{"formula": "orthorhombic In₃GaTe₂Se₂", "sg": "F222, orthorhombic", "case": "biaxially strained by +0.5% in the (100) plane", "xc": "PBE", "volume [Å³ per atom]": 30.4}
{"formula": "orthorhombic LaTaN₂O", "sg": "Fmmm, orthorhombic", "case": "+1% [010] uniaxial strain", "xc": "r²SCAN", "remark": "doubtful", "mean electron effective mass [electron masses]": 0.38}
{"formula": "wurtzite Si₀.₅Ge₀.₅", "sg": "P6₃mc, hexagonal", "xc": "Tersoff (force field)", "energy relative to the Pm structure [meV/atom]": 0.68}
{"formula": "ZrO2", "sg": "Pca21", "case": "-3% biaxial strain in the (001) plane", "xc": "PBEsol", "lattice constant a [Å]": 5.101, "lattice constant b [Å]": 4.903, "lattice constant c [Å]": 5.185, "density [g/cm³]": 6.313, "mean distance to the nearest neighbour [Å]": 2.043, "shortest distance from Zr to its first shell of neighbours [Å]": 2.010, "experiment": "ZrO2 (Pca21): a = 5.26, b = 5.068, c = 5.077 Å (diffraction, on the paper's own axes); unstrained ZrO2 (phase not stated): density 5.9 g/cm³ (ceramic, printed as specific gravity)"}
{"formula": "Au4Ag5Sn3", "sg": "P3m1", "case": "+1.2% biaxial strain in the (0001) plane", "xc": "PET-OMat-S (machine-learned potential)", "energy relative to the unstrained cell [meV/atom]": 1.887, "mean in-plane stress, positive in tension [GPa]": 1.265}
{"formula": "cubic nickel disilicide", "sg": "Fm3̄m, cubic", "xc": "PBEsol", "formation energy [eV per atom]": -0.45, "experiment": "formation enthalpy -86.5 kJ/mol (298 K)"}
{"formula": "CuAu-ordered InGaSb2", "sg": "P-4m2", "xc": "PBEsol", "volume [Å³ per atom]": 31.4}
{"formula": "In2B2P3As", "sg": "Pmm2", "case": "-1.5% biaxial strain in the (100) plane", "xc": "PET-OMat-S (machine-learned potential)", "volume [Å³ per atom]": 18.5}
{"formula": "rhombohedral magnesium zirconium trioxide", "sg": "R3c, rhombohedral", "xc": "PBE", "remark": "doubtful", "mean distance to the nearest neighbour [Å]": 2.051, "lattice constant c [Å]": 14.37, "mean distance from the Zr site to its 6 nearest neighbours [Å]": 2.129}
{"formula": "orthorhombic ordered Nb₀.₇₅Ta₀.₂₅O₂", "sg": "Cmmm, orthorhombic", "xc": "SevenNet-0 (machine-learned potential)", "shear modulus (Hill average) [GPa]": 64.90, "Young's modulus (Hill average) [GPa]": 177.1, "Poisson's ratio (Hill average)": 0.364, "longitudinal speed of sound in a polycrystal [km/s]": 6.762, "transverse speed of sound in a polycrystal [km/s]": 3.123, "elastic Debye temperature [K]": 454.7}
{"formula": "orthorhombic barium diiodide", "xc": "PBE+D3(BJ)", "volume [Å³ per atom]": 41.3, "experiment": "volume 42.18 Å³/atom (diffraction)"}
{"formula": "NaCl-type cuprous iodide", "xc": "PBE+D3(BJ)", "volume [Å³ per atom]": 22.5, "experiment": "CuI (F-43m): volume 29.08 Å³/atom (diffraction)"}
{"formula": "Mn2Co2SiGe", "sg": "Pmc21", "xc": "PBE", "volume [Å³ per atom]": 12.5}
{"formula": "vaterite calcium carbonate (Ama2 model)", "case": "under 10 GPa pressure", "xc": "HSE06@PBE", "computed band gap [eV]": 6.38}
{"formula": "NaSbBr₄", "case": "2D form", "xc": "HSE06", "electron affinity [eV]": 4.51}
{"formula": "rhombohedral NiTiCl₆", "sg": "R3, rhombohedral", "case": "biaxially strained by +1.5% in the (0001) plane", "xc": "revPBE", "largest spin moment on one atom [μB]": 1.431}
{"formula": "tetragonal Fe₂Pt₃Pd₃", "sg": "P4mm, tetragonal", "case": "biaxially strained by +0.8% in the (001) plane", "xc": "PBEsol", "volume [Å³ per atom]": 14.2}
{"formula": "HfVMn", "sg": "Imma", "case": "-2% uniaxial strain along [001]", "xc": "PBE", "volume [Å³ per atom]": 15.1}
{"formula": "cubic CsKO", "sg": "F4̄3m, cubic", "case": "biaxially strained by -0.8% in the (111) plane", "xc": "PBE+D3(BJ)", "volume [Å³ per atom]": 25.8}
{"formula": "ordered W₀.₅Mo₀.₅Te₂", "case": "2D form, uniaxial strain of +0.75% in the sheet plane, transverse to the shortest primitive vector", "xc": "PBEsol", "electron affinity [eV]": 3.70}
{"formula": "Ta5NbN6", "sg": "P-6", "case": "-2.4% uniaxial strain along [11-20]", "xc": "PET-OMAD-S (machine-learned potential)", "energy relative to the unstrained cell [meV/atom]": 7.732, "uniaxial stress, positive in tension [GPa]": -8.982}
{"formula": "Ir2Pd", "sg": "I4/mmm", "case": "-4.5% uniaxial strain along [001]", "xc": "SCAN", "density of states within about 0.2 eV of the Fermi level [states/eV per atom]": 0.979, "energy relative to the unstrained cell [meV/atom]": 26.95, "uniaxial stress, positive in tension [GPa]": -14.02}
{"formula": "PbSiS4", "sg": "I-4", "case": "at 3 GPa", "xc": "rev-vdW-DF2", "volume [Å³ per atom]": 23.1}
{"formula": "tetragonal Ba₂MnFeO₆", "sg": "P4/mmm, tetragonal", "xc": "HSE06", "computed band gap [eV]": 0.00}
{"formula": "tetragonal trilithium phosphate", "sg": "I4/mmm, tetragonal", "xc": "PBEsol", "volume [Å³ per atom]": 7.6, "experiment": "Li3PO4 (Pnma): volume 9.89 Å³/atom (diffraction)"}
{"formula": "Ga4Te2SeS", "sg": "P3m1", "xc": "HSEsol", "computed band gap [eV]": 1.00}
{"formula": "rhombohedral InAlO₃", "sg": "R3m, rhombohedral", "xc": "MACE-MPA-0+D3(BJ) (machine-learned potential)", "volume [Å³ per atom]": 11.5}
{"formula": "antimony(III) sulfide", "case": "2D form", "xc": "PET-OMAD-S (machine-learned potential)", "lowest optical phonon at the zone centre (negative if imaginary) [cm⁻¹]": 51.41}
{"formula": "B2 nickel monoaluminide", "sg": "Pm3̄m, cubic", "case": "biaxially strained by +1.6% in the (110) plane", "xc": "PBEsol", "lowest optical phonon at the zone centre (negative if imaginary) [cm⁻¹]": 272.1}
{"formula": "trigonal Cu₂InAlO₄", "sg": "P3̄m1, trigonal", "xc": "SevenNet-l3i5+D3(BJ) (machine-learned potential)", "lowest optical phonon at the zone centre (negative if imaginary) [cm⁻¹]": 51.51}
{"formula": "ordered Mg₀.₅Cd₀.₅Cl₂", "case": "2D form", "xc": "PET-OMAD-S+D3(BJ) (machine-learned potential)", "lowest optical phonon at the zone centre (negative if imaginary) [cm⁻¹]": 68.22}
{"formula": "orthorhombic VWGe₄", "sg": "Pmc2₁, orthorhombic", "xc": "PET-OMat-S (machine-learned potential)", "remark": "without LO-TO splitting", "highest zone-center phonon frequency [cm⁻¹]": 323}